DFT results

At the DFT-r2SCAN level, SrSc$_2$IrO$_6$ (strontium scandium iridium oxide) (space group P2$_1$/c) (without spin polarization) shows a mass density of 6.26 g/cm³, a cohesive energy per atom of 6.18 eV/atom and a density of states at the Fermi energy of 0.156 per eV per atom.

At the DFT-r2SCAN level, RuAlSrBaO$_6$(1 1 0) (space group F$\bar{4}$3m) shows a surface energy σ of 1.3 J/m^2.

At the DFT-r2SCAN level, MoFe$_2$B$_4$ (molybdenum iron boride) (space group Immm) shows a magnetic moment per atom of 0.0 Bohr magnetons per atom.

At the r2SCAN+U level, Rh$_5$AlFeCu$_5$O$_{13}$ (space group P3m1) shows a shear modulus G of 50 GPa and a Young's modulus of elasticity of 137 GPa.

At the r2SCAN+rVV10 level, WBi3 (space group P4/nmm) shows a formation energy from the elements of 0.1 eV/atom.

According to r2SCAN+rVV10, SrSn3Se4 (space group Pm-3m) has a cell volume per atom of 28 Å3/atom.

At the G₀W₀@HSE06 with spin-orbit coupling level, Na$_4$Cd$_2$Bi$_2$O (sodium cadmium bismuth oxide) (space group I4/mmm) (start: HSE06) shows a classification margin from one-shot GW of 0.26 eV, an E$_{inv}$ (G0W0, negative for inverted bands) of -0.26 eV and a lasting inversion energy E$_{inv}$ at the G_0W_0 level of 0.00 eV.

According to DFT-r2SCAN, Nb$_2$CrZnB$_4$ (niobium chromium zinc boride) (space group Pmmm) has a maximum magnetic moment on an individual atom of 2.09 μ_B, a magnetization of 0.00 T, an absolute spin polarisation at the Fermi level of 0.00 % and a FM stabilisation energy against the most favourable competing order of -71 meV per magnetic atom.

At the B3LYP level, TiAlSmCaO$_6$ (space group Pc) shows a mass density of 5.44 g/cm³ and an energy relative to competing phases of 49 meV/atom.

At the DFT-r2SCAN level, the (10$\bar{1}$3) face of Li$_4$SrIn$_4$Ge$_4$ (lithium strontium indium germanide) (space group P$\bar{3}$m1) shows a WF of 3.8 eV.

According to r2SCAN+U, CuO$_2$ (copper oxide) (space group Pbca) has a computed minimum direct band gap of 1.14 eV.

According to r2SCAN+U, alpha′-V$_2$NaO$_5$ has a mass density of 3.50 g/cm³ and an energy relative to competing phases of -4 meV/atom. In experiments on V2NaO5 (α', Pmn21), the density is 3.47 g/cm³ (X-ray density from lattice constants).

At the DFT-r2SCAN level, the Co-Cu-Ga compound CoCuGa$_3$ (space group P3m1) shows a formation energy from the elements of -0.2 eV/atom.

According to DFT-r2SCAN, Ti$_5$Fe$_8$Ge$_3$ (titanium iron germanide) (space group Pm$\bar{3}$m) has a magnetic moment per atom of 0.0 Bohr magnetons per atom.

At the DFT-r2SCAN level, ScCa$_2$AsS$_2$ (space group I4/mmm) shows a computed minimum direct band gap of 0.27 eV.

According to r2SCAN+rVV10, TiSiOF$_6$ (space group Cc) has a mass density of 2.92 g/cm³, an energy relative to competing phases of 40 meV/atom and a cohesive energy per atom of 5.44 eV/atom.

According to r2SCAN+rVV10, NbF (niobium fluoride) (space group C2/m) has a cell volume per atom of 17 Å3/atom.

According to r2SCAN+rVV10, HfLi$_2$TeO$_6$(0 1 1) (space group Pnn2) has a surface energy σ of 1.1 J/m^2.

According to DFT-HSE06, Ca2ZnIrO6 (space group P21/c) has a computed VBM–CBM gap of 1.8 eV.

At the DFT (LDA) level, NaCdAs (space group P4/nmm) (compare: structure) shows a volume in the local-density approximation of 22.07 Å3/atom and a LDA formation energy of -0.361 eV/atom. Measurements on NaCdAs (Pnma) find a volume of 22.71 Å³/atom (diffraction).

At the DFT-r2SCAN level, Y$_3$Sc$_2$Al$_3$O$_{12}$ (yttrium scandium aluminum oxide) (space group Ia$\bar{3}$d) shows a cell volume per atom of 12 Å3/atom. In the lab, Y3Sc2Al3O12 (Ia-3d) shows a volume of 11.55 Å³/atom (diffraction).

At the r2SCAN+rVV10 level, BiGaO$_2$ (bismuth gallium oxide) (space group P2$_1$/c) shows a formation energy from the elements of -1.5 eV/atom.

According to DFT-r2SCAN, LaNiSi (space group P-6m2) has a cell volume per atom of 21 Å3/atom.

According to r2SCAN+U, CoGaGeO5 (space group P4/nmm) has a cell volume per atom of 12 Å3/atom.